Task: estimate the r²SCAN result for Rb2NaTa3Se9 (P-3m1).
Answer: density of states within about 0.4 eV of the Fermi level 0.344 states/eV per atom

Q: What does SCAN give for InPt$_{9}$TiHf (I4/mmm, #139) (at 8 GPa)?
A: The density of states within about 0.4 eV of the Fermi level is 0.362 states/eV per atom.

Q: What does TM give for RhCoMnTa (I$\bar{4}$m2, #119)?
A: The density of states within about 0.4 eV of the Fermi level is 0.952 states/eV per atom and the largest spin moment on one atom is 2.432 μB.

Task: estimate the GGA-PBEsol result for HfZrNi8As4 (Cmmm) (-2% biaxial strain in the (100) plane).
Answer: density of states within about 0.4 eV of the Fermi level 0.702 states/eV per atom, energy relative to the unstrained cell 10.67 meV/atom and mean in-plane stress, positive in tension -6.659 GPa

Q: What does HSE12 give for Sn$_{3}$AuPd$_{5}$ (P6$_{3}$/mcm, #193) (at 7.5 GPa)?
A: The density of states within about 0.4 eV of the Fermi level is 0.218 states/eV per atom.

Task: estimate the SCAN result for B5AlN4Sb2 (R3).
Answer: density of states within about 0.4 eV of the Fermi level 0.053 states/eV per atom

Task: estimate the GGA-PBEsol result for Sn$_{7}$C$_{7}$Si$_{2}$ (P3m1, #156).
Answer: density of states within about 0.4 eV of the Fermi level 0.260 states/eV per atom

Q: What does r²SCAN give for SnZr$_{5}$Si$_{2}$ (I4/mcm, #140)?
A: The density of states within about 0.4 eV of the Fermi level is 0.937 states/eV per atom.

Task: estimate the GGA-PBEsol result for SnGe$_{11}$ (C222, #21) (-1.5% biaxial strain in the (010) plane).
Answer: density of states within about 0.4 eV of the Fermi level 0.049 states/eV per atom, energy relative to the unstrained cell 4.108 meV/atom and mean in-plane stress, positive in tension -1.838 GPa

Q: What does r²SCAN give for Cr$_{3}$WNb$_{4}$N$_{4}$ (Amm2, #38) (+1% uniaxial strain along [100], other dimensions held)?
A: The density of states within about 0.4 eV of the Fermi level is 0.357 states/eV per atom, the energy relative to the unstrained cell is 2.064 meV/atom and the uniaxial stress, positive in tension is 5.625 GPa.

Task: estimate the vdW-DF result for Ni$_{3}$W (P2$_{1}$/m, #11).
Answer: density of states within about 0.4 eV of the Fermi level 0.696 states/eV per atom

Q: What does optB86b-vdW give for ordered Zr$_{0.2}$Ti$_{0.8}$Se$_{2}$ (P$\bar{3}$m1, #164) (at 3 GPa)?
A: The density of states within about 0.4 eV of the Fermi level is 0.372 states/eV per atom.

Q: What does vdW-DF2 give for Zr$_{2}$Al$_{4}$C$_{5}$ (R$\bar{3}$m, #166) (-0.75% biaxial strain in the (10-10) plane)?
A: The density of states within about 0.4 eV of the Fermi level is 0.164 states/eV per atom.

Q: What does v2-sregTM give for Au$_{4}$V (C2/m, #12) (-2.4% biaxial strain in the (001) plane)?
A: The density of states within about 0.4 eV of the Fermi level is 0.546 states/eV per atom and the largest spin moment on one atom is 1.849 μB.
As measured, unstrained Au4V (I4/m) has an ordered moment of 1 μB (for V, pulsed-field magnetization).

Task: estimate the HSE result for Sn$_{2}$Cu$_{4}$Sr (I4/mcm, #140) (-1.2% biaxial strain in the (001) plane).
Answer: density of states within about 0.4 eV of the Fermi level 0.230 states/eV per atom, energy relative to the unstrained cell 1.905 meV/atom and mean in-plane stress, positive in tension -1.391 GPa

Q: What does GGA-PBEsol give for PtTeO (P4/nmm, #129) (on the lattice of NiTeO)?
A: The density of states within about 0.4 eV of the Fermi level is 0.517 states/eV per atom.